First-principles data

We ran LDA on C2 Si1 (P3m1, #156) and found that its volume is 8.7 A^3/atom.
When Fe3 Ni4 Pt1 (P4/mmm, #123) is calculated with PBEsol, the volume is 11.4 A^3/atom.
When La1 N2 O1 Ta1 (Fmmm, #69) is calculated with PBEsol, the volume is 12.9 A^3/atom.
When Mo1 S4 W1 (P-6m2, #187) is calculated with PBE+D3(BJ), the volume is 17.3 A^3/atom.
In the lab, SiO2 (P41212) at ambient pressure shows a volume of 14.11 Å³/atom (10 K, diffraction). We ran PBEsol on alpha-cristobalite SiO2 (P4_12_12, #92) (under 8 GPa) and found that its volume is 11.0 A^3/atom.
We ran PET-MAD-S 1.6 (machine-learned potential) on Ba2 La1 O6 Ta1 (C2/m, #12) ((001) in-plane biaxial strain of +2%) and found that its volume is 16.5 A^3/atom.
In the lab, unstrained Ce1 Ru2 Si2 (I4/mmm) shows a volume of 17.15 Å³/atom (diffraction). When Ce1 Ru2 Si2 (I4/mmm, #139) (uniaxially strained by -3% along [100]) is calculated with PET-OMat-S (machine-learned potential), the volume is 17.0 A^3/atom.
When Al1 N4 Sc3 (Pmmm, #47) is calculated with PBE, the volume is 10.9 A^3/atom.